Calculated properties

formula, symmetry, case, method, remark, result, experimental value
ZnGaAlSeS2Te, No. 1, -, DFT-PBEsol, without LO-TO splitting, highest phonon wavenumber at q = 0 (without LO–TO splitting) 424 cm-1, -
alpha-cristobalite germanium oxide, No. 92, -, DFT (r2SCAN), -, V/N 15 A^3/atom, GeO2 (P42/mnm): volume = 9.22 Å³/atom (diffraction)
strontium pyrotantalate, No. 63, at 20 GPa, DFT-PBEsol, -, V/N 12 A^3/atom, Sr2Ta2O7 (Cmc21) at ambient pressure: volume = 13.84 Å³/atom (diffraction)
TiSi3C4, No. 156, -, DFT-PBEsol, -, hole conductivity effective mass (directional harmonic mean) 0.724 m₀; Hill shear modulus 91.09 GPa; E_VRH 237.9 GPa; elastic tensor component C11 414.4 GPa; elastic tensor component C12 111.5 GPa, -